DFT results

the (1 0 0) Fe4Pt surface in I4/m was studied in the study of adsorption in BEEF-vdW (on RPBE's structures), where its σ_BEEF-vdW(ΔE_ads(H)) equals 0.07 eV, its σ_BEEF-vdW(ΔE_ads(N)) equals 0.28 eV and its BEEF-vdW error estimate for the adsorption energy of hydrogen relative to that of nitrogen equals 0.22 eV.
Within the study of doping limits (r²SCAN, against HSE06's band edges), GaAl2N3 in Cmc21 is found to have an E_F − E_V at the p-type doping limit of 0.32 eV and a CBM energy minus n-type Fermi-level pinning energy of -0.13 eV.
Within r²SCAN+rVV10, 3R-MoSe2 is found to have an E_form of -0.75 eV atom⁻¹. As measured, MoSe2 (P63/mmc) has a formation enthalpy of -234.2 kJ/mol (powder, 298.15 K, fluorine-combustion calorimetry).
CuZn2InS4 in Pmn21 was studied in r²SCAN, where its E_form equals -0.81 eV atom⁻¹.
GdNi2Sn in P63/mmc was studied in r²SCAN, where its area-weighted mean surface energy from the Wulff construction equals 1.357 J m-2, its Wulff area fraction of the main facet family equals 46 %, its Wulff shape flatness equals 1.19, its elongation of the crystal's equilibrium form equals 1, its sphericity of the Wulff shape equals 0.95 and its 5 nm particle formation energy equals -0.277 eV atom⁻¹.
Within derived from a search for surface states (r²SCAN), orthorhombic perovskite PbZrO3 in Pbam (remark: may differ on a face or cut of like energy) is found to have a fraction of the bulk semilocal band gap retained at the surface of 92 %.
Ni3Te2 in P21/m was studied in r²SCAN+rVV10, where its maximum atomic magnetic moment μ_max equals 0.16 Bohr magnetons, its volume magnetization μ_0M equals 0.04 T and its absolute spin polarisation at the Fermi level equals 24 %.
Within r²SCAN, Hf32BC32 in P-43m (spin polarisation off) is found to have a mean atomic volume of 12.4 Å3/atom.